Simulation summary

Ba2Cu6P5 (I4/mmm, #139) | r2SCAN+rVV10 | volume 17.7 Å³ per atom
Sc2GeP (Cmcm, #63) | HSE06 hybrid DFT | volume 18.9 Å³ per atom
Ba4Y2Fe2O11 (Pmc21, #26) | r2SCAN+U | volume 15.7 Å³ per atom [experiment: volume 15.66 Å³/atom (diffraction)]
copper(I) tetrabromoaluminate (P-42c, #112) | r2SCAN meta-GGA | volume 29.3 Å³ per atom [experiment: volume 29.04 Å³/atom (293 K, diffraction)]
Ca6ThO8 (Fm-3m) | r2SCAN meta-GGA | volume 15.5 Å³ per atom
YbMg2Bi2 (P-3m1, #164) | r2SCAN+rVV10 | volume 29.2 Å³ per atom [experiment: volume 29.57 Å³/atom (173 K, diffraction)]
YbBr2 (Pnnm) | r2SCAN meta-GGA | volume 32.8 Å³ per atom [experiment: volume 33.46 Å³/atom (diffraction)]
α-Ga4GeO8 | r2SCAN meta-GGA | volume 10.9 Å³ per atom [experiment: volume 10.84 Å³/atom (diffraction)]
Na2ZnGeO4 (Pmn21, #31) | r2SCAN meta-GGA | volume 13.2 Å³ per atom [experiment: Na2ZnGeO4 (Pc): volume 13.26 Å³/atom (diffraction)]
Y2MgPd3 (P4/mmm, #123) | r2SCAN meta-GGA | volume 19.6 Å³ per atom
Th3OsPt2 (Pnma, #62) | r2SCAN meta-GGA | volume 25.4 Å³ per atom
sodium zinc orthosilicate (Pc, #7) | r2SCAN+rVV10 | volume 12.3 Å³ per atom [experiment: volume 12.51 Å³/atom (diffraction)]
bismuth(III) sulfate (C2/c, #15) | HSE06 hybrid DFT | volume 15.1 Å³ per atom
Li5Sr3Ag2 (P4/mbm, #127) | r2SCAN meta-GGA | volume 28.4 Å³ per atom
ZnAl2GeN4 (I-42m, #121) | HSE06 hybrid DFT | volume 10.8 Å³ per atom
RhTiSbO6 (P312, #149) | r2SCAN meta-GGA | volume 10.6 Å³ per atom